Compound & Symmetry & System & measured & Theory & Average volume per atom [A^3/atom] \\
\hline
tetragonal AlCaGaIn2 & No. 119 & - & - & r²SCAN+SOC & 24.3 \\
SrMgTl2Cl6 & R-3 & - & - & GAM & 30.1 \\
tetragonal InTi2Zn & No. 123 & - & - & PET-OMat-S (machine-learned potential) & 17.4 \\
CrB-type ScSi & - & ε_[010] = -3%, uniaxial & - & DFT-LDA & 16.8 \\
PdNiGeSi & Pmc21 & - & - & r2SCAN meta-GGA & 14.0 \\
monoclinic K2Na2O4Pb & No. 12 & - & - & DFT-LDA & 16.2 \\
tetragonal InNi2Si2 & No. 139 & - & - & PET-OMat-S (machine-learned potential) & 15.0 \\
tetragonal CoZr2 & No. 140 & - & volume 18.62 Å³/atom (diffraction) & DFT (PBEsol) & 17.6 \\
triclinic AgInS5Zn3 & No. 1 & under 4 GPa & - & DFT (PBEsol) & 19.9 \\
monoclinic Cu5In & No. 12 & - & - & PET-MAD-S 1.6 (machine-learned potential) & 13.1 \\
cubic Mo3Sb & No. 223 & - & - & PET-OMat-S (machine-learned potential) & 16.7 \\
LiNbO3-type ZnTiO3 & R3c & - & - & MACE-MPA-0 (machine-learned potential) & 10.7 \\
W3Mo & Fm-3m & - & - & MACE-MPA-0 (machine-learned potential) & 15.9 \\
CdP2Si chalcopyrite & - & - & - & PBEsol+D3 & 20.5 \\
tetragonal CInTi2Zr & No. 123 & - & - & PET-OMat-S (machine-learned potential) & 16.6 \\
tetragonal In & No. 139 & ε_[001] = -2%, uniaxial & unstrained In (I4/mmm): volume 26.14 Å³/atom (diffraction) & PET-OMat-S (machine-learned potential) & 27.4 \\
triclinic B2BaS6Si & No. 1 & - & - & DFT (PBEsol) & 18.6 \\
cuprite (Cu2O) & - & +3% equibiaxial strain in (111) & unstrained Cu2O (Pn-3m): volume 12.96 Å³/atom (diffraction) & SCAN+rVV10 & 12.7 \\
NaBiHf2O6 & Imm2 & - & - & SCAN+rVV10 & 12.9 \\
rhombohedral CsI6In2La & No. 146 & -0.8% equibiaxial strain in (0001) & - & DFT (PBEsol) & 48.0 \\
ZrTiP2O & C2/m & - & - & r²SCAN+D3(BJ) & 17.0 \\
trigonal Cs3F2I & No. 164 & - & - & DFT (PBEsol) & 33.7 \\
Ag3CuAl4 & P4/mmm & - & - & r²SCAN+SOC & 15.7 \\
WC-type NNb & - & - & volume 10.44 Å³/atom (diffraction) & DFT-LDA & 10.4 \\